We ran GFN1-xTB (tight binding) on ZrSi2N4 (Pm) (-1.2% uniaxial strain along [010]) and found that its volume is 12.6 Å³/atom.
When NiCoSi4 (No. 123) (biaxially strained by -1.2% in the (001) plane) is calculated with DFT (PBE), the volume is 12.9 Å³/atom.
When CuSiN2 (No. 122) (at 2.5 gigapascals) is calculated with DFT (LDA) (remark: doubtful), the volume is 9.6 Å³/atom.
When AlSb (No. 216) (biaxially strained by -1.5% in the (001) plane) is calculated with PBE+D3, the volume is 29.3 Å³/atom. Experiment gives unstrained AlSb (F-43m) a volume of 28.86 Å³/atom (diffraction).
We ran MACE-MPA-0 (machine-learned potential) on TiNbO4 (No. 123) and found that its volume is 10.2 Å³/atom.
When rhombohedral perovskite AlLaO3 is calculated with DFT (PBE), the volume is 11.1 Å³/atom. Experiment gives it a volume of 11.05 Å³/atom (diffraction).
When hcp Mg is calculated with DFT (PBEsol), the volume is 22.5 Å³/atom. Measurements on it find a volume of 23.24 Å³/atom (diffraction).
When SnGe11 (No. 156) is calculated with DFT (PBE), the volume is 24.9 Å³/atom.
We ran DFT (PBEsol) on double perovskite TaLuBa2O6 and found that its volume is 14.6 Å³/atom.
When TiZrBa2O6 (No. 123) (ε_[110] = -1.2%, uniaxial) is calculated with rigid-ion Morse (force field), the volume is 13.8 Å³/atom.
We ran EAM (force field) on MoSi2-type Ni2Ta (at 5 gigapascals) (remark: doubtful: it relaxed to a cell whose proportions differ from the given one's by over 8%) and found that its volume is 12.3 Å³/atom. In the lab, Ni2Ta (I4/mmm) at ambient pressure shows a volume of 13.11 Å³/atom (diffraction).
We ran DFT (PBE) on SiO2 (No. 33) (ε_[001] = -3%, uniaxial) and found that its volume is 15.1 Å³/atom. In the lab, unstrained SiO2 (P3221) shows a volume of 12.56 Å³/atom (298 K, diffraction).